Simulation summary

Pb3O2(OH)2 [C2/c] by r²SCAN+rVV10 → calculated smallest direct gap 1.92 eV
NaLiZn2P2 [Pmc21] by r²SCAN+rVV10 → calculated smallest direct gap 1.30 eV
cubic HgIr2S4 [Fd-3m] by HSE06 → calculated smallest direct gap 2.00 eV, calculated band gap including spin-orbit coupling 1.79 eV
Cs3CdH5 [I4/mcm] by HSE06 → calculated smallest direct gap 3.56 eV
monoclinic ordered Hf0.5Ti0.5O2 [P2/c] by HSE06 → calculated smallest direct gap 5.04 eV
orthorhombic Cu2SiS3 [Imm2] by HSE06 → calculated smallest direct gap 1.23 eV, mass per unit volume 3.91 g cm⁻³, E_hull (compound itself excluded from the hull) 14 meV atom⁻¹ [measured: Cu2SiS3 (Cc): band gap 2.56 eV (powder); Cu2SiS3 (hexagonal (wurtzite), P63mc): density 3.81 g/cm³ (experimental, not X-ray)]
hexagonal zinc tellurite [P63] by HSE06 → calculated smallest direct gap 4.97 eV
NaAuTe [Pnma] by r2SCAN → calculated smallest direct gap 1.88 eV
monoclinic Li3B4N5 [Cm] by HSE06 → calculated smallest direct gap 1.21 eV
monoclinic LiAuO2 [C2/m] by HSE06 → calculated smallest direct gap 3.40 eV, calculated band gap including spin-orbit coupling 2.98 eV
tetragonal cuprous aluminum tetrabromide [P-42c] by HSE06 → calculated smallest direct gap 4.08 eV [measured: optical gap 4.39 eV (powder, diffuse reflectance onset)]
orthorhombic CsCuSe [Cmcm] by HSE06 → calculated smallest direct gap 2.52 eV, mass per unit volume 3.51 g cm⁻³